Calculated properties

[PBEsol] InAl3PAs3 (Pm), uniaxially strained by -1.6% along [001]: longest Al bond length in the first coordination shell = 2.477 Å, average Poisson strain = 0.432 %
[MACE-MPA-0 (machine-learned potential)] Mg2HgIn2Si (Pm): E_f = 0.02 eV atom⁻¹
[PBEsol] GaSc3N4 (P-6m2): ρ = 4.269 g/cm3, average nearest-neighbor distance = 2.097 Å, a-axis lattice constant = 3.632 Å, lattice parameter c = 8.874 Å, mean Sc-site bond distance (CN = 4) = 2.121 Å
[MACE-MPA-0 (machine-learned potential)] Cs4SnTeS3 (Cc): largest normal-mode wavenumber at the simulation cell's Brillouin-zone center = 301.6 cm^-1, energy per atom referenced to the R3m atomic arrangement = -6.783 meV per atom
[GLLB-SC] Sr2ZrSnO6 (P4/m), +1% biaxial strain in the (110) plane, other dimensions held: computed smallest valence-to-conduction band gap at the same k-point = 6.261 eV
[PET-OMAD-S (machine-learned potential)] MgLa6Al (P4/mmm): volume per atom = 30.5 Å³/atom
[PET-MAD-S 1.6 (machine-learned potential)] TiTaNbN3 (Pmm2) (remark: without LO-TO splitting): highest-frequency Γ mode without LO–TO splitting = 712 cm^-1
[Stillinger-Weber (force field)] Zn2SSe (P-4m2), +1.5% biaxial (001) strain at constant perpendicular cell length (remark: without LO-TO splitting): highest-frequency Γ mode without LO–TO splitting = 428 cm^-1
[SevenNet-0 (machine-learned potential)] Mo2Co (Fm-3m): lowest zone-center optical phonon frequency (negative if imaginary) = -64.90 cm^-1
[MACE-MPA-0 (machine-learned potential)] BiFeO3 (R3c), +1.5% biaxial (0001) strain at constant perpendicular cell length (remark: not the ground state): total energy per atom referenced to zero strain = 5.632 meV per atom, average of the two in-plane principal stresses (tension taken as positive) = 4.411 GPa
[PBEsol] Sn2Si3Ge5 (I-4m2), -1.6% uniaxial strain along [110]: a-axis lattice constant = 4.048 Å, lattice parameter c = 28.98 Å, ρ = 4.790 g/cm3, average nearest-neighbor distance = 2.457 Å, minimum first-shell coordination distance d_min of Sn = 2.592 Å, longest Sn bond length in the first coordination shell = 2.592 Å
[PBEsol] Nb2CSi (Pmmn), at 16 gigapascals: computed band-gap energy = 0.00 eV
[HSE06] Rb4GaVF12 (P-3m1), +3% uniaxial strain along [0001], other dimensions held: computed band-gap energy = 2.91 eV
[PBEsol] TiW (Cmmm), (001) in-plane biaxial strain of -2%: density of electronic states g(E) within roughly 0.2 eV on either side of the Fermi level = 1.399 states/eV per atom, Fermi velocity averaged over the Fermi surface = 4.115 10⁵ m/s, average of the two in-plane principal stresses (tension taken as positive) = -6.501 GPa
[PET-OMAD-S (machine-learned potential)] TaNbCN (P4/mmm), uniaxially strained by +4.5% along [001]: volume per atom = 11.1 Å³/atom
[PET-OMat-S (machine-learned potential)] hcp Ag, (0001) in-plane biaxial strain of +0.75%: lowest zone-center optical phonon frequency (negative if imaginary) = 72.24 cm^-1
[PBE] NaCu3O2 (R-3m) (remark: doubtful: it includes the strain energy of another functional's geometry): E_f = -0.64 eV atom⁻¹
[LDA] CaF2-type PtGa2: density of electronic states g(E) within roughly 0.2 eV on either side of the Fermi level = 0.446 states/eV per atom, Fermi velocity averaged over the Fermi surface = 9.342 10⁵ m/s
[r2SCAN] BaWO3 (Pm-3m): lowest zone-center optical phonon frequency (negative if imaginary) = 127.7 cm^-1
[r2SCAN] Rh2Cu (I4/mcm), (100) in-plane biaxial strain of +1.5%: net spin moment = 0.78 Bohr magnetons per atom
[PBE] LiAgCl2 (R-3m): computed band-gap energy = 2.98 eV
[PBEsol] TbAs (Fm-3m): net spin moment = 2.99 Bohr magnetons per atom
[r2SCAN] rock-salt HfN: volume per atom = 11.5 Å³/atom [experimental value: volume 11.53 Å³/atom (diffraction)]
[SevenNet-0 (machine-learned potential)] Pt7NiGe2Si6 (Pm): E_f = -0.61 eV atom⁻¹
[LDA] Bi2SeTe2, freestanding sheet (remark: without LO-TO splitting): highest-frequency Γ mode without LO–TO splitting = 161 cm^-1
[WC] YScInN3 (C2/m), at 16 gigapascals: direction-averaged hole mass mh (harmonic mean) = 0.552 mₑ
[GW (G₀W₀@PBE)] Cs2PdI6 (I4/mmm): computed band-gap energy = 0.73 eV
[AM05] SrPbHf2O6 (I-42m) (remark: doubtful): direction-averaged hole mass mh (harmonic mean) = 1.775 mₑ
[LDA] SbBN2 (P-6m2) (remark: without LO-TO splitting): highest-frequency Γ mode without LO–TO splitting = 838 cm^-1
[HSE06@PBE] wurtzite ZnO (P63mc), +3% biaxial strain in the (11-20) plane: computed smallest valence-to-conduction band gap at the same k-point = 2.224 eV [experimental value: unstrained ZnO (P63mc): band gap 3.4 eV]
[PET-OMAD-S (machine-learned potential)] MgTaOs2C4 (P4mm): volume per atom = 11.6 Å³/atom
[PBEsol] MgCdCl4, sheet: ionization potential (IP) = 7.89 eV